cadmoselite (cadmium selenide); LDA; polycrystalline shear modulus G: 15.9 GPa; tensile modulus (isotropic): 43.7 GPa; isotropic Poisson ratio ν: 0.374; second-order elastic constant C11: 79.9 GPa; second-order elastic constant C12: 49.6 GPa; second-order elastic constant C13: 42.2 GPa [lab value: shear modulus 15.3 GPa, Young's modulus 42.17 GPa (polycrystal, 295 K, from pulse-echo speeds of sound), Poisson's ratio 0.37, C11 74.1 GPa (hexagonal, single crystal, 298 K), C12 45.2 GPa (hexagonal, point group 6mm, single crystal), C13 39.3 GPa (at room temperature, on a single crystal)]
tetragonal tetraberyllium boride (Be4B) (P4/nmm, No. 129); PBE; polycrystalline shear modulus G: 151 GPa; tensile modulus (isotropic): 332 GPa; isotropic Poisson ratio ν: 0.102; second-order elastic constant C11: 371 GPa; second-order elastic constant C12: -12.1 GPa; second-order elastic constant C13: 55.3 GPa [lab value: shear modulus 135 GPa (ceramic, contains BeO and BeB2 impurities and some porosity), Poisson's ratio 0.094 (ceramic, 1.5% voids)]
monoclinic NiSO4·H2O (C2/c, No. 15); optB86b-vdW; polycrystalline shear modulus G: 32.9 GPa; tensile modulus (isotropic): 85.6 GPa; isotropic Poisson ratio ν: 0.299; second-order elastic constant C11: 173 GPa; second-order elastic constant C12: 71.7 GPa; second-order elastic constant C13: 43.3 GPa
PbFeO(BO3) (Pnma); B3LYP; polycrystalline shear modulus G: 33.3 GPa; tensile modulus (isotropic): 84.2 GPa; isotropic Poisson ratio ν: 0.265; second-order elastic constant C11: 49.9 GPa; second-order elastic constant C12: 36.6 GPa; second-order elastic constant C13: 53.8 GPa
cubic magnesium germanide; optB86b-vdW; polycrystalline shear modulus G: 44.5 GPa; tensile modulus (isotropic): 104 GPa; isotropic Poisson ratio ν: 0.168; second-order elastic constant C11: 113 GPa; second-order elastic constant C12: 22.1 GPa; second-order elastic constant C13: 22.1 GPa [lab value: shear modulus 46.8 GPa (Voigt average from measured stiffnesses), C11 117.9 GPa, C12 23 GPa (single crystal, 298 K, adiabatic)]
chalcopyrite AGSe; HSE06; polycrystalline shear modulus G: 19.4 GPa; tensile modulus (isotropic): 52.1 GPa; isotropic Poisson ratio ν: 0.341; second-order elastic constant C11: 74.3 GPa; second-order elastic constant C12: 45.9 GPa; second-order elastic constant C13: 46.6 GPa [lab value: C11 80.1 GPa (inelastic neutron scattering), C12 51.6 GPa (inelastic neutron scattering), C13 52.6 GPa (inelastic neutron scattering)]
hexagonal lanthana (P-3m1, No. 164); revPBE; polycrystalline shear modulus G: 31.8 GPa; tensile modulus (isotropic): 86.8 GPa; isotropic Poisson ratio ν: 0.365; second-order elastic constant C11: 186 GPa; second-order elastic constant C12: 110 GPa; second-order elastic constant C13: 72.3 GPa
B1 zirconium nitride; HSEsol; polycrystalline shear modulus G: 172 GPa; tensile modulus (isotropic): 430 GPa; isotropic Poisson ratio ν: 0.252; second-order elastic constant C11: 615 GPa; second-order elastic constant C12: 125 GPa; second-order elastic constant C13: 125 GPa [lab value: shear modulus 160 GPa, Young's modulus 495 GPa (fcc), Poisson's ratio 0.26, C11 471 GPa (rock salt), C12 88 GPa (rock salt)]
A15 trichromium silicide; MS2; polycrystalline shear modulus G: 167 GPa; tensile modulus (isotropic): 416 GPa; isotropic Poisson ratio ν: 0.242; second-order elastic constant C11: 541 GPa; second-order elastic constant C12: 133 GPa; second-order elastic constant C13: 133 GPa [lab value: shear modulus 137 GPa, Young's modulus 350 GPa, Poisson's ratio 0.286, C11 416 GPa, C12 98.7 GPa]
hexagonal hafnium diboride; PBE+D3; polycrystalline shear modulus G: 256 GPa; tensile modulus (isotropic): 579 GPa; isotropic Poisson ratio ν: 0.130; second-order elastic constant C11: 624 GPa; second-order elastic constant C12: 64.8 GPa; second-order elastic constant C13: 128 GPa [lab value: shear modulus 236 GPa (hexagonal, average shear modulus), Young's modulus 500 GPa (AlB2 type), Poisson's ratio 0.12 (AlB2 type)]
cubic cerium monosulfide (CeS) (Fm-3m, No. 225); optB86b-vdW; polycrystalline shear modulus G: 54.1 GPa; tensile modulus (isotropic): 136 GPa; isotropic Poisson ratio ν: 0.258; second-order elastic constant C11: 257 GPa; second-order elastic constant C12: 12.1 GPa; second-order elastic constant C13: 12.1 GPa
AuGa2 (Fm-3m); SCAN; polycrystalline shear modulus G: 24.9 GPa; tensile modulus (isotropic): 68.8 GPa; isotropic Poisson ratio ν: 0.384; second-order elastic constant C11: 123 GPa; second-order elastic constant C12: 86.5 GPa; second-order elastic constant C13: 86.5 GPa